Task: estimate the r²SCAN result for LiZr2S4 (space group No. 10).
Answer: atomic volume 20.4 A^3/atom

Task: estimate the harmonic phonons (r2SCAN+U, with PBEsol+U's Born charges) result for Li2MnF5 (space group C2/c).
Answer: lowest ω_opt(Γ) (r2SCAN+U, < 0 if imaginary) 100 cm⁻¹, r2SCAN+U wavenumber of the highest optical mode at Γ excluding the non-analytical term 604 cm⁻¹, min ωph(q) over cell-doubling q (r2SCAN+U, < 0 if imaginary) 62 cm⁻¹, r2SCAN+U most negative phonon frequency (0 if no imaginary modes) 0 cm⁻¹, highest lattice vibrational frequency from r2SCAN with a Hubbard U correction 686 cm⁻¹ and centroid of the r2SCAN+U phonon DOS 306 cm⁻¹

Q: What does PBE give for LiRh6BP3 (space group No. 187)?
A: The calculated density is 8.31 g/cm³, the signed distance to the hull of all other phases (positive above) is 74 meV per atom, the cohesive energy Ec is 5.41 eV atom⁻¹ and the Fermi-level density of states is 0.39 per eV per atom.

Q: What does DD-r2SCANH with spin-orbit coupling give for CsTlO (space group No. 156)?
A: The calculated Eg is 2.64 eV.

Task: estimate the r²SCAN result for LaO(OH) (space group P213).
Answer: calculated density 5.36 g/cm³ and cohesive energy Ec 5.70 eV atom⁻¹
As measured, LaO(OH) (monoclinic, P21/m) has a density of 5360 kg/m³.

Task: estimate the r2SCAN, of the electrons alone, at long wavelengths result for NaTlAl2Se4 (space group No. 97).
Answer: refractive index anisotropy (Δn) 0.024 and index of refraction (n) 2.517

Q: What does r²SCAN give for half-Heusler LiZnAs (space group No. 216) (temperature: 300, grain: 50)?
A: The highest principal lattice thermal conductivity (LTC) at 300 K from an r2SCAN phonon BTE calculation is 6.59 W/m·K, the isotopically pure average lattice thermal conductivity at 300 K (r2SCAN, BTE) is 6.78 W/m·K, the Γ_4ph/Γ_total of heat-carrying phonons at 300 K (r2SCAN, BTE) is 9 %, the phonon mean free path at 50% cumulative lattice thermal conductivity at 300 K (BTE, r2SCAN) is 24.7 nm and the ratio of polycrystalline to single-crystal lattice thermal conductivity for 50 nm grains at 300 K in r2SCAN is 56 %.

Task: estimate the r2SCAN+rVV10 result for K2TeI2Br4 (space group No. 87).
Answer: calculated density 4.05 g/cm³, signed distance to the hull of all other phases (positive above) 11 meV per atom and cohesive energy Ec 2.51 eV atom⁻¹

Q: What does HSE06 give for Na3Bi (space group No. 225)?
A: The calculated Eg is 0.18 eV.
Experiment gives Na3Bi (6-layer polytype, P63/mmc) a band gap of 0.07 eV (film, 3 layers, 4.5 K, scanning tunnelling spectroscopy).

Q: What does G0W0 with spin-orbit coupling give for CsIn3 (space group No. 119)?
A: The calculated Eg is 0.25 eV.

Task: estimate the HSE06 result for 6R-PbI2 (space group No. 166).
Answer: calculated smallest direct gap 2.94 eV
As measured, PbI2 (P-3m1) has a band gap of 2.5 eV (earlier measurements by other methods).

Q: What does r2SCAN, for the best-conducting or the mean polarisation give for Ba2Rh3Ir2B4 (space group No. 69) (wavelength: 633, thickness: 10)?
A: The lowest plasmon energy (best-conducting or mean polarization) is 13.11 eV.

Q: What does r²SCAN give for NaAlSeS (space group No. 9)?
A: The calculated density is 2.76 g/cm³, the signed distance to the hull of all other phases (positive above) is 0 meV per atom and the cohesive energy Ec is 3.86 eV atom⁻¹.

Q: What does r2SCAN+rVV10, for the best-conducting or the mean polarisation give for RaBaBi (space group No. 139) (wavelength: 633, thickness: 10) (remark: above a zero of ε1 at 0.59 eV that is too damped to count)?
A: The lowest plasmon energy (best-conducting or mean polarization) is 8.70 eV.

Q: What does r²SCAN give for Nb2GaC MAX phase (space group P63/mmc)?
A: The ΔEf is -0.60 eV atom⁻¹.

Q: What does r²SCAN give for LiBO2 (space group No. 14)?
A: The calculated Eg is 6.25 eV.
When LiBO2 (P21/c) is measured, the optical gap is 7.56 eV (vacuum-UV transmission cutoff).